Computed values

Experiment gives unstrained ZnSe (P63mc) a = 4.003, c = 6.54 Å (single crystal). Experiment gives unstrained ZnSe (wurtzite, P63mc) a density of 5.266 g/cm³. With PBE, we obtain for wurtzite ZnSe (-1.2% (10-10) biaxial strain) a c-axis lattice parameter of 6.572 Å, a calculated density of 5.147 g/cc, a mean nearest-neighbour distance of 2.471 Å, a distance from selenium to the closest atom in its first coordination shell of 2.471 Å, a d$_{max}$ from Se to its first coordination shell of 2.481 Å and an ε$_{⊥}$ (normal to the (10-10) plane) of 0.975 %.

Calculations on cubic ZrN with LDA yield an electronic density of states near the Fermi level (within about 0.2 eV) of 0.315 states/eV per atom and a mean Fermi velocity ⟨v$_{F}$⟩ of 10.61 10⁵ m/s.

Calculations on rutile NbO$_{2}$ (pressure: 9 GPa) with r2SCAN yield a ΔV/V$_{0}$ of -3.222 %.

Experiment gives Cu2MnSnS4 (I-42m) a band gap of 1.59 eV (stannite, direct). With vdW-DF-cx, we obtain for stannite Cu2MnSnS4 (space group I-42m) a calculated energy gap of 0.0 eV.

With HSE06, we obtain for ordered Sc$_{0.75}$In$_{0.125}$Al$_{0.125}$N (space group P-42m) a calculated direct band gap of 3.466 eV.

With AM05, we obtain for Ba1 Ge1 Ni2 Sn1 (space group I4mm) (+1% uniaxial deformation along [110]) an electronic density of states near the Fermi level (within about 0.2 eV) of 0.675 states/eV per atom.

Calculations on alpha-CsPbI3 (space group Pm-3m) (at 4 GPa) with HSE06@PBE yield a calculated energy gap of 1.1 eV.

Calculations on N4 Nb2 Ta1 Ti1 (space group P3m1) with r2SCAN yield a calculated energy gap of 0.0 eV.

Calculations on B2 La1 (space group I4/mmm) with PBE yield a lowest zone-center optical phonon frequency (negative if imaginary) of 138.0 cm-1.

With SevenNet-0 (machine-learned potential), we obtain for CaAgAs (space group P63/mmc) (on the lattice of CaAuAs) a C44 of 14.87 GPa.

With PBE0, we obtain for PbCaHf2O6 (space group P4/mmm) (at 3 GPa) a calculated direct band gap of 5.367 eV.

With optB86b-vdW, we obtain for ZrTa (space group P-3m1) an electronic density of states near the Fermi level (within about 0.2 eV) of 1.547 states/eV per atom and a mean Fermi velocity ⟨v$_{F}$⟩ of 2.895 10⁵ m/s.

Calculations on As2 Ga6 P1 Sb3 (space group P3m1) (lattice fixed to that of In$_{6}$PAs$_{2}$Sb$_{3}$) with PET-OMat-S (machine-learned potential) (remark: without LO-TO splitting) yield a highest-frequency Γ mode without LO–TO splitting of 267 cm-1.

With rSCAN, we obtain for a nanosheet of O1 Pb1 (uniaxially strained in-plane by +1.5%, normal to a shortest lattice vector) an E$_{vac}$ − E$_{VBM}$ of 4.8 eV.

Calculations on Al4 N5 Y1 (space group C2/m) with r2SCAN yield a calculated density of 4.494 g/cc, a mean nearest-neighbour distance of 2.010 Å, a length of lattice vector a of 9.789 Å, a b lattice parameter of 2.961 Å, a c-axis lattice parameter of 7.603 Å and an angle between the a and c axes of the conventional cell of 116.5 °.

Calculations on Mn3CoSi4 (space group R3) (-1% uniaxial strain along [0001]) with PBE yield an electronic density of states near the Fermi level (within about 0.2 eV) of 0.628 states/eV per atom, a spin polarization ratio near the Fermi energy of -23.14 %, a largest on-site spin moment of 0.668 Bohr magnetons, an elastic strain energy of 1.203 meV/atom and a σ (uniaxial, tension positive) of -3.405 GPa.